Calculated properties

Mg₂Hg₂ZnSe₅ [I4̄m2, No. 119] by PET-MAD-S 1.6 (machine-learned potential) => cell volume per atom 26.9 Å³ per atom
C₁₀H₉ClN₂O [P1̄, No. 2] by rVV10 (remark: doubtful: the cell isn't fully relaxed) => cell volume per atom 9.7 Å³ per atom; vs measured: volume = 10.47 Å³/atom (294 K, diffraction)
FePt₃ [I4/mmm, No. 139] by hybrid DFT (HSE06) (remark: doubtful) => cell volume per atom 14.8 Å³ per atom; vs measured: FePt3 (Pm-3m): volume = 14.42 Å³/atom (diffraction)
C₆H₁₂N₃OP [R3m, No. 160], at a pressure of 2 GPa by PET-OMat-S+D3(BJ) (machine-learned potential) => cell volume per atom 7.0 Å³ per atom; vs measured: C6H12N3OP (R3m) at ambient pressure: volume = 7.89 Å³/atom (diffraction)
TaNiGa [Cmcm, No. 63], -3% isotropic strain within the (010) plane by DFT (r2SCAN) => cell volume per atom 13.9 Å³ per atom
RhTeCl [C2/m, No. 12] by r2SCAN+D3(BJ) => cell volume per atom 23.2 Å³ per atom
SrAgAs [P6₃/mmc, No. 194] by DFT (r2SCAN) => cell volume per atom 24.9 Å³ per atom; vs measured: volume = 24.55 Å³/atom (diffraction)
Pd₅Al₃ [Cmmm, No. 65] by DFT (PBEsol) => cell volume per atom 14.1 Å³ per atom
CuTlTe₂ [I4̄2d, No. 122] by DFT (PBEsol) => cell volume per atom 30.4 Å³ per atom
Ge₅Si₄C [Imm2, No. 44], at a pressure of 2.5 GPa by DFT (PBEsol) => cell volume per atom 18.6 Å³ per atom
Lu₂NBi [P4/nmm, No. 129], at a pressure of 8 GPa by HISS => cell volume per atom 20.3 Å³ per atom
Ba₃Lu₂Se₆ [I4/mmm, No. 139] by MS0 => cell volume per atom 33.1 Å³ per atom
Sn₄SSeTe₂ [Cmmm, No. 65] by revTPSS => cell volume per atom 28.8 Å³ per atom
CuO [Cmce, No. 64], +1% [100] uniaxial strain by DFT (r2SCAN) => cell volume per atom 10.3 Å³ per atom; vs measured: unstrained CuO (C2/c): volume = 10.13 Å³/atom (diffraction)
Ga₂AlPAs₂ [Imm2, No. 44], -3% isotropic strain within the (010) plane by DFT (PBEsol) => cell volume per atom 21.0 Å³ per atom
Ga₄P₃Bi [I4̄2m, No. 121] by GFN1-xTB (tight binding) => cell volume per atom 25.7 Å³ per atom
SrScS₂ [R3̄m, No. 166] by DFT (LDA) => cell volume per atom 20.4 Å³ per atom
Y₂In₂SeS₅ [Cm, No. 8] by PET-OMat-S+D3(BJ) (machine-learned potential) => cell volume per atom 25.5 Å³ per atom
Cd4SnSiO8 [P2/m], at 6 GPa by optB88-vdW => cell volume per atom 11.9 Å³ per atom
SrAg₂Si₂ [I4/mmm, No. 139], +1% isotropic strain within the (001) plane by DFT (r2SCAN) => cell volume per atom 20.4 Å³ per atom; vs measured: unstrained SrAg2Si2 (I4/mmm): volume = 20.11 Å³/atom (diffraction)
MgCd₃Zn₂Se₆ [Cm, No. 8] by DFT (r2SCAN) => cell volume per atom 26.3 Å³ per atom
β-V₂O₅ [P2₁/m, No. 11] by r2SCAN+D3(BJ) => cell volume per atom 11.2 Å³ per atom; vs measured: V2O5 (Pmmn): volume = 12.80 Å³/atom (292 K, diffraction)
Y2Pt6Al [C2/m], +1.5% biaxial strain in the (001) plane by DFT (PBEsol) => cell volume per atom 17.9 Å³ per atom
Pb₂GeS₃ [Amm2, No. 38] by DFT (r2SCAN) => cell volume per atom 24.4 Å³ per atom
Ba₂Ru₄As₃P [Amm2, No. 38] by N12 => cell volume per atom 20.1 Å³ per atom
Pt₃Pd₂In [Fddd, No. 70], -2% isotropic strain within the (001) plane by DFT (r2SCAN) => cell volume per atom 15.6 Å³ per atom
Sn₄SeS₃Te₄ [Cm, No. 8] by rev-vdW-DF2 => cell volume per atom 28.2 Å³ per atom
Ba₆Bi₃O₂ [I4/mmm, No. 139] by DFT (r2SCAN) => cell volume per atom 37.0 Å³ per atom
GeHfO3 [Pm-3m], at 9 GPa by DFT (PBEsol) => cell volume per atom 12.8 Å³ per atom
Ga2S2Te [I41md], -3% biaxial strain in the (110) plane by DFT (r2SCAN) => cell volume per atom 24.9 Å³ per atom
Y₃PS₂ [C2/m, No. 12], C2/m site ordering by DFT (PBEsol) => cell volume per atom 20.9 Å³ per atom
LaCa₆ [R3̄, No. 148] by DFT (r2SCAN) => cell volume per atom 42.1 Å³ per atom